crystal; space group; case; observed; theory; result
hexagonal close-packed titanium; -; at a pressure of 6 GPa; Ti (P63/mmc) at ambient pressure: plasma energy 2.52 eV (Drude fit by eye to infrared optical constants); r2SCAN; "D(E) averaged from about 0.2 eV below to about 0.2 eV above EF 0.861 states/eV per atom; average vF 3.114 10⁵ m/s; Drude plasma energy ħω_p averaged over directions 4.070 eV; intraband plasma frequency ωp (E ∥ ab) 4.002 eV; bare c-axis plasma frequency ωp,c 4.204 eV; directionally averaged resistivity–mean free path product 11.66 10⁻¹⁶ Ω m²"
AlScN2; P4/mmm, #123; -1.5% uniaxial strain parallel to [110]; -; PBE; "mh* (harmonic average over directions) 0.284 m₀; ΔE vs. the undeformed cell 2.543 meV/atom; applied uniaxial stress (σ > 0 for tension) -5.319 GPa"
MoTaN2; Pmm2, #25; -; -; PBE; average volume per atom 10.5 Å³/atom
LaSi2Ge2; P-3m1, #164; -; -; r2SCAN; lowest Γ-point phonon frequency excluding acoustic modes (imaginary reported as negative) 93.89 cm⁻¹